Compound & Space group & Case & Functional & Remark & Result & experimental value \\
\hline
monoclinic Ru$_{2}$WO$_{6}$ & P2/c, no. 13 & - & r2SCAN & - & E$_{form}$ -1.58 eV atom⁻¹ & - \\
trigonal Li$_{3}$AlS$_{2}$ & P3m1, no. 156 & - & r2SCAN & - & density ρ 1.68 g cm⁻³; E$_{coh}$ 3.37 eV atom⁻¹ & - \\
monoclinic Ni$_{2}$Pd$_{3}$ & C2/m, no. 12 & - & r2SCAN & - & E$_{form}$ 0.02 eV atom⁻¹ & - \\
orthorhombic Ca$_{2}$BN$_{2}$H & Pnma, no. 62 & - & r2SCAN & - & density ρ 2.39 g cm⁻³; energy relative to the most stable decomposition products -17 meV/atom; E$_{coh}$ 4.92 eV atom⁻¹ & density 2.365 g/cm³ (orthorhombic, calculated from X-ray cell) \\
orthorhombic Sc$_{2}$Ag$_{3}$Sb$_{3}$ & Amm2, no. 38 & - & r2SCAN+rVV10 & - & density ρ 7.15 g cm⁻³; energy relative to the most stable decomposition products 22 meV/atom; E$_{coh}$ 3.83 eV atom⁻¹; DOS(E$_{F}$) 0.23 per eV per atom & - \\
rhombohedral Mg$_{2}$Ti$_{3}$O$_{8}$ & R$\bar{3}$m, no. 166 & - & HSE06 & - & E (HSE06) 169 GPa; elastic shear modulus μ at the HSE06 level 68 GPa; HSE06 bulk modulus 107 GPa; specific Young's modulus 47.8 GPa cm³/g & - \\
InGaV2O6 & Cm & - & r2SCAN+U & - & max. atomic moment 1.53 μB; saturation magnetisation μ_0M_s 0.20 T; energy by which FM order is favored over the best competing order -17 meV per magnetic atom & - \\
hexagonal Sc$_{2}$GaTiO$_{6}$ & P6$_{3}$/mmc, no. 194 & - & r2SCAN+U & - & density ρ 3.65 g cm⁻³; energy relative to the most stable decomposition products 266 meV/atom & - \\
orthorhombic HfZr$_{8}$Os$_{3}$B$_{12}$ & Pmm2, no. 25 & - & r2SCAN & - & atomic volume 12.1 A^3/atom & - \\
triclinic Si$_{10}$B$_{11}$ & P$\bar{1}$, no. 2 & spin polarization neglected & r2SCAN & - & density ρ 2.37 g cm⁻³; E$_{coh}$ 5.37 eV atom⁻¹; DOS(E$_{F}$) 0.048 per eV per atom & - \\
orthorhombic MnOF & Pmn2$_{1}$, no. 31 & - & r2SCAN+U & not an altermagnet & degree of spin polarisation of a current flowing in the best direction 0.00 %; maximal altermagnetic spin-splitting energy 0.00 eV; mean altermagnetic band splitting 0.000 eV & - \\
monoclinic CoAuTe$_{4}$ & P2/m, no. 10 & - & r2SCAN+rVV10 & - & E$_{form}$ -0.13 eV atom⁻¹ & - \\
orthorhombic zirconium fluoride (ZrF$_{4}$) & Cmme, no. 67 & - & HSE06 & - & theoretical E$_{g}$^dir 6.62 eV & - \\
GaSnO2 & R-3m & (0001) surface & r2SCAN & - & surface energy γ 0.31 J/m² & - \\
cubic Co$_{2}$Zn$_{3}$ & P4$_{1}$32, no. 213 & - & r2SCAN & - & density ρ 8.40 g cm⁻³; energy relative to the most stable decomposition products -23 meV/atom; E$_{coh}$ 2.84 eV atom⁻¹; DOS(E$_{F}$) 0.46 per eV per atom & - \\
trigonal CrRuTe$_{3}$ & P$\bar{3}$1c, no. 163 & - & r2SCAN+rVV10 & - & density ρ 7.74 g cm⁻³; energy relative to the most stable decomposition products 130 meV/atom; E$_{coh}$ 3.88 eV atom⁻¹; DOS(E$_{F}$) 0.39 per eV per atom & - \\
orthorhombic VSBr (012) & Pmmn, no. 59 & - & r2SCAN+rVV10 & - & surface energy γ 0.21 J/m² & - \\
Sr3HfO5 & P-4n2 & - & r2SCAN & - & magnetization M 0.00 μ_B/atom & - \\
rhombohedral InSnTe & R$\bar{3}$m, no. 166 & - & r2SCAN+rVV10 & - & density ρ 5.58 g cm⁻³; energy relative to the most stable decomposition products 16 meV/atom; E$_{coh}$ 3.15 eV atom⁻¹ & - \\
tetragonal molybdenum(IV) oxybromide (MoOBr$_{2}$) & P4$_{2}$/mcm, no. 132 & - & a test of r2SCAN+U+rVV10's magnetic order (no splitting calculated) & - & average altermagnetic splitting ⟨ΔE⟩ from HSE06 0.000 eV & - \\
cubic tetrafluorosilane (SiF$_{4}$) & I$\bar{4}$3m, no. 217 & - & r2SCAN+D4 & - & magnetization M 0.00 μ_B/atom & - \\
tetragonal dimagnesium silicate (Mg$_{2}$SiO$_{4}$) & P4/nmm, no. 129 & - & r2SCAN & - & density ρ 2.73 g cm⁻³; energy relative to the most stable decomposition products 279 meV/atom; E$_{coh}$ 5.58 eV atom⁻¹ & Mg2SiO4 (forsterite, Pnma): density 3.22 g/cm³ (specific gravity) \\
orthorhombic trivanadium pentoxide (V$_{3}$O$_{5}$) & Cmc2$_{1}$, no. 36 & - & r2SCAN+U & - & max. atomic moment 1.45 μB; saturation magnetisation μ_0M_s 0.65 T; energy by which FM order is favored over the best competing order 1.7 meV per magnetic atom & V3O5 (P2/c): ordered moment 1.28 μB (for V, the largest among four V sites, at 1.5 K, by neutron diffraction, on a powder) \\
trigonal Mn$_{2}$Au$_{3}$Sb$_{3}$ & P3$_{1}$, no. 144 & - & r2SCAN+rVV10 & - & max. atomic moment 4.24 μB; saturation magnetisation μ_0M_s 0.53 T; abs(P(E$_{F}$)) 34 %; energy by which FM order is favored over the best competing order 63 meV per magnetic atom & - \\